Benchmark for BaTe3O7 (P21/c)

Volume. Calculations give 16.94 Å³/atom with HSE06 and 16.65 Å³/atom with r2SCAN. Experiment gives 16.41 Å³/atom (293 K, diffraction).